Formula; Space group; Functional; Bulk modulus B_0 [GPa]; measured
tetragonal PbSnO2; P4mm; DFT-r2SCAN; 34; -
rhombohedral SnPTe3; R-3; DFT-r2SCAN; 14; -
rhombohedral Cu5Ga2Al3O10; R-3m; DFT-r2SCAN; 183; -
HfTi3O8; P-4m2; r2SCAN+U; 193; -
cubic TlTe; Fm-3m; r2SCAN+rVV10; 41; -
β-brass (CuZn); Pm-3m; DFT-r2SCAN; 136; bulk modulus = 116.2 GPa (from measured elastic constants)
orthorhombic Zn4In2As3I5; Pmm2; r2SCAN+rVV10; 32; -
Mg2GeS4; Cmcm; DFT-r2SCAN; 29; -
monoclinic VO2F; Cc; r2SCAN+U; 30; -
tetragonal Ga2SiS; I-42d; DFT-r2SCAN; 69; -
trigonal Ca9Pd; P-31m; DFT-r2SCAN; 19; -
orthorhombic LaSiSb; Cmcm; DFT-r2SCAN; 69; -